Calculated properties

We ran BEEF-vdW on Ti<sub>2</sub>SiAsTe<sub>2</sub> (space group No. 115) and found that its bulk modulus B<sub>0</sub> is 41 GPa.

We ran rMGGAC on Ag<sub>2</sub>PbSiO<sub>4</sub> (space group No. 82) (at 12 GPa) and found that its computed min. direct gap is 1.806 eV.

When Rb2NiBrCl2I (space group Amm2) (on the lattice of Rb2PdBrCl2I) is calculated with M08-SO, the computed VBM–CBM gap is 5.58 eV.

When brownmillerite Sr<sub>2</sub>In<sub>2</sub>O<sub>5</sub> (-0.5% uniaxial strain along [010]) is calculated with HSE06, the mean atomic volume is 15.6 Å³/atom. In the lab, unstrained Sr2In2O5 (Ima2) shows a volume of 15.46 Å³/atom (diffraction).

We ran r2SCAN on ordered Hg<sub>0.8</sub>Zn<sub>0.2</sub>Se<sub>0.2</sub>Te<sub>0.8</sub> (space group No. 119) (+2% biaxial strain in the (001) plane, other dimensions held) and found that its average nearest-neighbor distance is 2.785 angstrom, its minimum first-shell distance around Te is 2.720 angstrom and its longest Te bond length in the first coordination shell is 2.875 angstrom.

When In<sub>4</sub>NAs<sub>3</sub> (space group No. 156) (+3% uniaxial strain along [0001]) is calculated with PBEsol, the mean atomic volume is 25.1 Å³/atom.

When NaIn<sub>2</sub>Cl<sub>3</sub> (space group No. 71) is calculated with LAK, the mean atomic volume is 29.9 Å³/atom.

When rhombohedral Bi (space group R-3m) is calculated with MACE-MPA-0 (machine-learned potential), the mean atomic volume is 37.0 Å³/atom. When Bi (R-3m) is measured, the volume is 35.38 Å³/atom (diffraction).

When Ce<sub>2</sub>IrGe (space group No. 11) is calculated with SevenNet-0 (machine-learned potential) (remark: without LO-TO splitting), the top zone-centre optical mode is 180 cm⁻¹.

When BaGe<sub>7</sub>P<sub>10</sub> (space group No. 1) is calculated with PBEsol, the computed min. direct gap is 0.674 eV.

When BiSb<sub>3</sub>S<sub>3</sub>Te<sub>3</sub> (space group No. 44) is calculated with r2SCAN, the unit-cell edge length a is 3.887 angstrom, the b is 5.773 angstrom, the lattice parameter c is 25.09 angstrom, the D<sub>calc</sub> is 6.212 g cm⁻³, the average nearest-neighbor distance is 2.836 angstrom and the minimum first-shell distance around Te is 2.886 angstrom.

We ran MACE-MPA-0 (machine-learned potential) on Mg3SSeTe (space group Imm2, No. 44) and found that its enthalpy of formation is -1.17 eV per atom.

We ran r2SCAN on InGaSc<sub>5</sub>Sb<sub>7</sub> (space group No. 160) and found that its mean atomic volume is 34.8 Å³/atom.

When TiIr2B4 (space group Immm) is calculated with r2SCAN, the D<sub>calc</sub> is 11.84 g cm⁻³, the average nearest-neighbor distance is 2.009 angstrom, the unit-cell edge length a is 3.177 angstrom, the b is 3.310 angstrom, the lattice parameter c is 12.69 angstrom and the average nearest-neighbor distance at the 7-coordinate Ir site is 2.275 angstrom.

When C<sub>20</sub>H<sub>14</sub>N<sub>2</sub>S<sub>6</sub> (space group No. 14) (at 4.5 GPa) is calculated with HSE06+D3(BJ), the computed VBM–CBM gap is 1.19 eV.

We ran HSE06 on La<sub>2</sub>PdNiSn<sub>2</sub> (space group No. 187) and found that its density of states N(E) averaged over approximately E<sub>F</sub> ± 0.2 eV is 0.736 states/eV per atom, its Hill-averaged shear modulus G<sub>H</sub> is 30.16 GPa, its Hill-averaged Young's modulus is 79.40 GPa, its stiffness matrix element C11 is 142.2 GPa, its stiffness matrix element C12 is 83.21 GPa and its stiffness matrix element C13 is 55.58 GPa.